DFT results

| Crystal | Symmetry | Case | Functional | Volume per atom [Å^3/atom] | experiment |
|---|---|---|---|---|---|
| Na6ZnSn2 | No. 12 | - | PBEsol | 27.6 | volume 28.26 Å³/atom (293 K, diffraction) |
| In2Sc5N7 | I-4m2 | - | PBEsol | 14.6 | - |
| Ga5AlP6 | No. 8 | ε_biax = +2% in the (001) plane | GFN1-xTB (tight binding) | 23.0 | - |
| CdMnSeTe | No. 8 | - | PET-OMat-S (machine-learned potential) | 31.0 | - |
| In3GaPSb3 | No. 25 | - | PET-MAD-S 1.6 (machine-learned potential) | 30.9 | - |
| FeCo2Ni | No. 166 | - | EAM (force field) | 11.2 | - |
| SnGeSb2Te5 | No. 160 | ε_biax = -2.4% in the (0001) plane | r2SCAN+rVV10 | 31.0 | - |
| MnFePt3Ni3 | No. 115 | ε_biax = +1.5% in the (001) plane | PBE | 13.4 | - |